Calculated properties

Ti₄CrC₅ (R3̄m, no. 166), -1% isotropic strain within the (0001) plane
functional: MACE-MPA-0 (machine-learned potential)
strain energy: 3.476 meV per atom
half-trace of the in-plane stress tensor (compression negative): -5.826 GPa

CrVO₄ (P4̄2₁m, no. 113), +2.4% biaxial strain parallel to (100), zero out-of-plane strain
functional: DFT-PBE
electronic density of states near the Fermi level (within about 0.4 eV): 0.377 states/eV per atom
spin polarization P close to the Fermi level: 86.16 %
largest local spin magnetic moment μ_spin: 2.392 μ_B
strain energy: 15.91 meV per atom
half-trace of the in-plane stress tensor (compression negative): 10.55 GPa
experiment: unstrained CrVO4 (Cmcm): ordered moment 2.1 μB (powder, for Cr, 4.2 K, low-resolution neutron diffraction)

AlSb (F-43m)
functional: DFT-PBE
calculated band gap: 1.24 eV
experiment: band gap 1.63 eV (300 K)

HgCr₂O₅ (Cmcm, no. 63)
functional: PBE+U
formation energy: -1.50 eV per atom